Calculated properties

Calculations on GaSI [Pnnm] with G0W0 with the Bethe-Salpeter equation (from r2SCAN) yield a theoretical optical gap E_opt from G_0W_0 plus the Bethe-Salpeter equation of 2.47 eV, an energy of the lowest-lying direct excitonic state at the G₀W₀+BSE level of 2.47 eV and a theoretical exciton binding energy E_b accounted for in the optical band gap of 0.28 eV.
Calculations on Sn2O3 [R-3] with G0W0 with the Bethe-Salpeter equation (from r2SCAN) yield a theoretical optical gap E_opt from G_0W_0 plus the Bethe-Salpeter equation of 4.08 eV, an energy of the lowest-lying direct excitonic state at the G₀W₀+BSE level of 4.08 eV and a theoretical exciton binding energy E_b accounted for in the optical band gap of 0.35 eV.
Calculations on La3InO6 [Cmc21] with G0W0 with the Bethe-Salpeter equation (from r2SCAN) (remark: estimated for the indirect exciton, with the direct one at 4.44 eV) yield a theoretical optical gap E_opt from G_0W_0 plus the Bethe-Salpeter equation of 4.36 eV.
With G0W0 with the Bethe-Salpeter equation (from r2SCAN), we obtain for Ca2V2O7 [P-1] a theoretical optical gap E_opt from G_0W_0 plus the Bethe-Salpeter equation of 3.29 eV, an energy of the lowest-lying direct excitonic state at the G₀W₀+BSE level of 3.33 eV and a theoretical exciton binding energy E_b accounted for in the optical band gap of 2.04 eV. As measured, it has a band gap of 2.67 eV (powder, UV-visible absorption edge).
Calculations on ordered CdW0.5Mo0.5O4 [I-4] with G0W0 with the Bethe-Salpeter equation (from r2SCAN) yield a theoretical optical gap E_opt from G_0W_0 plus the Bethe-Salpeter equation of 3.76 eV, an energy of the lowest-lying direct excitonic state at the G₀W₀+BSE level of 3.81 eV and a theoretical exciton binding energy E_b accounted for in the optical band gap of 0.77 eV.
Calculations on BaGa2SiS6 [P1] with G0W0 with the Bethe-Salpeter equation (from r2SCAN) (remark: estimated for the indirect exciton, with the direct one at 4.35 eV) yield a theoretical optical gap E_opt from G_0W_0 plus the Bethe-Salpeter equation of 4.22 eV. In experiments on BaGa2SiS6 (alloy, R3), the band gap is 3.75 eV.
With G0W0 with the Bethe-Salpeter equation (from r2SCAN), we obtain for Cs2Hg3I8 [Cm] a theoretical optical gap E_opt from G_0W_0 plus the Bethe-Salpeter equation of 3.03 eV, an energy of the lowest-lying direct excitonic state at the G₀W₀+BSE level of 3.03 eV and a lowest singlet exciton binding energy based on G0W0 quasiparticle energies of 0.44 eV.
With G0W0 with the Wannier-Mott model (from r2SCAN), we obtain for BaGa2SiSe6 [P1] (remark: with the binding by the Wannier-Mott model) a theoretical optical gap E_opt from G_0W_0 plus the Bethe-Salpeter equation of 3.51 eV and an energy of the lowest-lying direct excitonic state at the G₀W₀+BSE level of 3.53 eV. As measured, BaGa2SiSe6 (alloy, R3) has a band gap of 2.88 eV.
Calculations on Bi2Mg4O9 [P-3c1] with G0W0 with the Bethe-Salpeter equation (from r2SCAN) yield a theoretical optical gap E_opt from G_0W_0 plus the Bethe-Salpeter equation of 3.29 eV, an energy of the lowest-lying direct excitonic state at the G₀W₀+BSE level of 3.32 eV and a theoretical exciton binding energy E_b accounted for in the optical band gap of 0.29 eV.
Calculations on SrHfO3 [Pnma] with G0W0 with the Bethe-Salpeter equation (from r2SCAN) yield a theoretical optical gap E_opt from G_0W_0 plus the Bethe-Salpeter equation of 6.00 eV, an energy of the lowest-lying direct excitonic state at the G₀W₀+BSE level of 6.04 eV and a theoretical exciton binding energy E_b accounted for in the optical band gap of 0.54 eV. Measurements on SrHfO3 (Pnma) find a band gap of 6.1 eV (film, spectroscopic ellipsometry).
Calculations on ZnAl2Se2S2 [Imma] with G0W0 with the Wannier-Mott model (from r2SCAN) (remark: estimated for the indirect exciton, with the direct one at 3.13 eV, and with the binding by the Wannier-Mott model) yield a theoretical optical gap E_opt from G_0W_0 plus the Bethe-Salpeter equation of 3.01 eV.
With G0W0 with the Wannier-Mott model (from r2SCAN), we obtain for Rb2Sb2Te5 [P-1] (remark: estimated for the indirect exciton, with the direct one at 1.07 eV, and with the binding by the Wannier-Mott model) a theoretical optical gap E_opt from G_0W_0 plus the Bethe-Salpeter equation of 0.81 eV.
With G0W0 with the Bethe-Salpeter equation (from r2SCAN), we obtain for Sr5Ga6O14 [P21/c] a theoretical optical gap E_opt from G_0W_0 plus the Bethe-Salpeter equation of 5.09 eV, an energy of the lowest-lying direct excitonic state at the G₀W₀+BSE level of 5.11 eV and a theoretical exciton binding energy E_b accounted for in the optical band gap of 0.53 eV.
With G0W0 with the Wannier-Mott model (from r2SCAN), we obtain for NaTlS3 [Cmc21] (remark: with the binding by the Wannier-Mott model) a theoretical optical gap E_opt from G_0W_0 plus the Bethe-Salpeter equation of 1.63 eV and an energy of the lowest-lying direct excitonic state at the G₀W₀+BSE level of 1.65 eV.
Calculations on MgGaF5 [C2221] with G0W0 with the Bethe-Salpeter equation (from r2SCAN) (remark: estimated for the indirect exciton, with the direct one at 9.52 eV) yield a theoretical optical gap E_opt from G_0W_0 plus the Bethe-Salpeter equation of 9.41 eV.
With G0W0 with the Bethe-Salpeter equation (from r2SCAN), we obtain for Na3SbO4 [P2/c] a theoretical optical gap E_opt from G_0W_0 plus the Bethe-Salpeter equation of 4.49 eV, an energy of the lowest-lying direct excitonic state at the G₀W₀+BSE level of 4.49 eV and a lowest singlet exciton binding energy based on G0W0 quasiparticle energies of 0.75 eV.
With G0W0 with the Bethe-Salpeter equation (from r2SCAN), we obtain for ordered Hf0.875Zr0.125O2 [P1] a theoretical optical gap E_opt from G_0W_0 plus the Bethe-Salpeter equation of 5.63 eV and a theoretical exciton binding energy E_b accounted for in the optical band gap of 0.75 eV.
With G0W0 with the Bethe-Salpeter equation (from r2SCAN), we obtain for Li3SbO4 [P2/c] (remark: estimated for the indirect exciton, with the direct one at 5.56 eV) a theoretical optical gap E_opt from G_0W_0 plus the Bethe-Salpeter equation of 5.47 eV.
Calculations on delafossite CuAlO2 [R-3m] with G0W0 with the Bethe-Salpeter equation (from r2SCAN) (remark: estimated for the indirect exciton, with the direct one at 2.78 eV) yield a theoretical optical gap E_opt from G_0W_0 plus the Bethe-Salpeter equation of 2.66 eV.
With G0W0 with the Wannier-Mott model (from r2SCAN), we obtain for Zn2GeS4 [I-42m] (remark: with the binding by the Wannier-Mott model) a theoretical optical gap E_opt from G_0W_0 plus the Bethe-Salpeter equation of 3.89 eV and an energy of the lowest-lying direct excitonic state at the G₀W₀+BSE level of 3.89 eV.
Calculations on Mg2CdTe3 [Cc] with G0W0 with the Wannier-Mott model (from r2SCAN) (remark: with the binding by the Wannier-Mott model) yield a theoretical optical gap E_opt from G_0W_0 plus the Bethe-Salpeter equation of 3.16 eV and an energy of the lowest-lying direct excitonic state at the G₀W₀+BSE level of 3.16 eV.
Calculations on TlHgSbTe3 [Cmc21] with G0W0 with the Wannier-Mott model (from r2SCAN) (remark: estimated for the indirect exciton, with the direct one at 0.91 eV, and with the binding by the Wannier-Mott model) yield a theoretical optical gap E_opt from G_0W_0 plus the Bethe-Salpeter equation of 0.67 eV.
With G0W0 with the Bethe-Salpeter equation (from r2SCAN), we obtain for ZrSnO4 [Cmmm] a theoretical optical gap E_opt from G_0W_0 plus the Bethe-Salpeter equation of 4.09 eV, an energy of the lowest-lying direct excitonic state at the G₀W₀+BSE level of 4.09 eV and a theoretical exciton binding energy E_b accounted for in the optical band gap of 0.27 eV.
Calculations on C9H11O2N3S [Cc] with G0W0 with the Bethe-Salpeter equation (from r2SCAN) yield a theoretical optical gap E_opt from G_0W_0 plus the Bethe-Salpeter equation of 3.42 eV, an energy of the lowest-lying direct excitonic state at the G₀W₀+BSE level of 3.42 eV, a theoretical exciton binding energy E_b accounted for in the optical band gap of 1.02 eV and a lowest singlet exciton binding energy based on G0W0 quasiparticle energies of 1.02 eV.
With G0W0 with the Wannier-Mott model (from r2SCAN), we obtain for Tl2Sn2S5 [C2/c] (remark: with the binding by the Wannier-Mott model) a theoretical optical gap E_opt from G_0W_0 plus the Bethe-Salpeter equation of 2.36 eV and an energy of the lowest-lying direct excitonic state at the G₀W₀+BSE level of 2.41 eV. Experiment gives Tl2Sn2S5 (C2/c) a band gap of 1.17 eV.
Calculations on SrB2Se4 [I422] with G0W0 with the Bethe-Salpeter equation (from r2SCAN) (remark: estimated for the indirect exciton, with the direct one at 3.22 eV) yield a theoretical optical gap E_opt from G_0W_0 plus the Bethe-Salpeter equation of 2.93 eV.
Calculations on Ba4Hf3O10 [I4/mmm] with G0W0 with the Bethe-Salpeter equation (from r2SCAN) (remark: estimated for the indirect exciton, with the direct one at 5.44 eV) yield a theoretical optical gap E_opt from G_0W_0 plus the Bethe-Salpeter equation of 5.32 eV.
With G0W0 with the Bethe-Salpeter equation (from r2SCAN), we obtain for C16H12N2ClF [P-1] a theoretical optical gap E_opt from G_0W_0 plus the Bethe-Salpeter equation of 3.03 eV, an energy of the lowest-lying direct excitonic state at the G₀W₀+BSE level of 3.03 eV, a theoretical exciton binding energy E_b accounted for in the optical band gap of 1.06 eV and a lowest singlet exciton binding energy based on G0W0 quasiparticle energies of 1.06 eV.
Calculations on alpha-GaPO4 [P3121] with G0W0 with the Bethe-Salpeter equation (from r2SCAN) (remark: estimated for the indirect exciton, with the direct one at 7.46 eV) yield a theoretical optical gap E_opt from G_0W_0 plus the Bethe-Salpeter equation of 7.32 eV. As measured, it has a band gap of 7.1 eV.
With G0W0 with the Bethe-Salpeter equation (from r2SCAN), we obtain for CaTi2SnO6 [Pmc21] (remark: estimated for the indirect exciton, with the direct one at 2.95 eV) a theoretical optical gap E_opt from G_0W_0 plus the Bethe-Salpeter equation of 2.80 eV.
With G0W0 with the Bethe-Salpeter equation (from r2SCAN), we obtain for AuGaI4 [P2/c] a theoretical optical gap E_opt from G_0W_0 plus the Bethe-Salpeter equation of 2.98 eV, an energy of the lowest-lying direct excitonic state at the G₀W₀+BSE level of 2.98 eV and a theoretical exciton binding energy E_b accounted for in the optical band gap of 0.42 eV.
Calculations on YAl3O6 [C2/c] with G0W0 with the Bethe-Salpeter equation (from r2SCAN) (remark: estimated for the indirect exciton, with the direct one at 6.96 eV) yield a theoretical optical gap E_opt from G_0W_0 plus the Bethe-Salpeter equation of 6.66 eV.